SrSnHf2O6 [P4/mmm], under 2 GPa pressure by PBEsol => volume 13.8 Å³ per atom
CdZn2HgSe2Te2 [Cmm2] by PBE => volume 29.7 Å³ per atom
SnC3 [P-4m2] by PBEsol => volume 10.1 Å³ per atom
ZrSiC2 [P6_3mc], -2% equibiaxial strain in (0001) by PET-OMAD-S (machine-learned potential) => volume 12.9 Å³ per atom
WCrO6 [P4/mmm], -1% equibiaxial strain in (001) by PBE => volume 12.7 Å³ per atom
LaNi2Sn2 [I4/mmm] by MACE-MPA-0 (machine-learned potential) => volume 21.3 Å³ per atom
GeSi2O6 [C222], +0.8% equibiaxial strain in (010) by PET-OMAD-S (machine-learned potential) => volume 14.7 Å³ per atom
Ru7Rh3 [P3m1], +1% biaxial strain in the (10-10) plane by PBEsol => volume 13.6 Å³ per atom
Na2MgC2O6 [R-3] by LAK => volume 10.2 Å³ per atom [experiment: volume = 10.52 Å³/atom (diffraction)]
Pb4S2SeTe [Cmmm] by AM05 => volume 28.7 Å³ per atom
Ta2NbP3 [P-62c] by PBEsol => volume 17.5 Å³ per atom
GaAlAsSb [R3m] by PBE => volume 27.0 Å³ per atom
1T-NiTe2 [P-3m1], -3% uniaxial strain along [0001] by LDA => volume 21.1 Å³ per atom [experiment: unstrained NiTe2 (P-3m1): volume = 22.94 Å³/atom (diffraction)]
HfZrSiTa [Pm] by PBEsol => volume 18.7 Å³ per atom
Pb2TiTaO6 [P4/mmm], under 12 GPa pressure by PBE => volume 12.4 Å³ per atom
BaTiO3 [Amm2] by PET-OMat-S (machine-learned potential) => volume 13.6 Å³ per atom [experiment: volume = 12.87 Å³/atom (diffraction)]
HfO2 [C2/m], -0.8% equibiaxial strain in (100) by vdW-DF2 => volume 15.2 Å³ per atom [experiment: unstrained HfO2 (P21/c): volume = 11.53 Å³/atom (diffraction)]
ordered Cd0.5Zn0.5O [P-4m2], -1.2% equibiaxial strain in (001) by PET-MAD-S 1.6 (machine-learned potential) => volume 13.8 Å³ per atom
ordered Ge0.25Si0.75O2 [P3], +1.2% equibiaxial strain in (0001) by rigid-ion Morse (force field) => volume 17.9 Å³ per atom
PtPd2 [I4/mmm], -1% uniaxial strain along [100] by SevenNet-0 (machine-learned potential) => volume 15.5 Å³ per atom
YAlO3 [Pnma] by PBEsol => volume 10.1 Å³ per atom [experiment: YAlO3 (P63/mmc): volume = 12.34 Å³/atom (diffraction)]
Cd3ZnS3Se [Imm2] by r²SCAN => volume 24.6 Å³ per atom
Ga2AlN3 [P3m1] by CHGNet 0.3.0 (machine-learned potential) => volume 11.3 Å³ per atom
Rh6B2Sn5 [P-62m], -0.8% [11-20] uniaxial strain by PBEsol => volume 15.9 Å³ per atom [experiment: unstrained Rh6B2Sn5 (P-62m): volume = 15.92 Å³/atom (diffraction)]
Nb6CN2 [P-3m1], -1% equibiaxial strain in (0001) by MACE-MPA-0 (machine-learned potential) => volume 13.6 Å³ per atom
Ga2AsBi [P-4m2] by PBE => volume 28.4 Å³ per atom
LiRhSc2 [Fm-3m] by PET-OMAD-S (machine-learned potential) => volume 16.9 Å³ per atom
wurtzite AlSb by PBE+D3 => volume 29.5 Å³ per atom [experiment: AlSb (F-43m): volume = 28.86 Å³/atom (diffraction)]
ordered WS0.5Se1.5 [P2/m] by PBE+D3(BJ) => volume 19.3 Å³ per atom
Ta3W2C5 [I4/mmm], under 4 GPa pressure by PET-OMAD-S (machine-learned potential) => volume 10.6 Å³ per atom
CuInTe2 [I-42d], +1.5% equibiaxial strain in (100) by SevenNet-l3i5 (machine-learned potential) => volume 31.6 Å³ per atom [experiment: unstrained CuInTe2 (I-42d): volume = 29.33 Å³/atom (diffraction)]
Y2PtPdBi2 [R3m] by RPBE => volume 26.0 Å³ per atom